DFT results

When GaPdZr (P6̄m2) (on the lattice of NbPdGa) is calculated with r²SCAN, the resistivity from phonons at 300 K (in the basal plane) is 51.16 μΩ cm, the resistivity from phonons at 300 K (along c) is 12.69 μΩ cm, the electron-phonon coupling constant λ is 0.579 and the electrons' mean free path at 300 K is 4.587 nm. We ran HSE on Gd₂Si₂O₇ (C2/m) (+1.5% biaxial strain in the (100) plane) and found that its theoretical band gap is 6.27 eV. We ran GGA-PBEsol on PdMg₂ (I4/mmm) (on the lattice of Ti2Pd) and found that its density of states within about 0.2 eV of the Fermi level is 0.336 states/eV per atom, its mean Fermi velocity is 8.423 10⁵ m/s, its Drude plasma energy (mean over directions) is 7.165 eV, its Drude plasma energy (in the basal plane) is 7.490 eV, its Drude plasma energy (along c) is 6.466 eV and its resistivity times mean free path, ρλ (mean over directions) is 9.527 10⁻¹⁶ Ω m². Experimentally, AlN (F-43m) has a smallest direct gap of 5.93 eV (film, spectroscopic ellipsometry). We ran DSH on AlN (R3m) (-0.8% uniaxial strain along [0001]) and found that its theoretical smallest direct gap is 6.466 eV.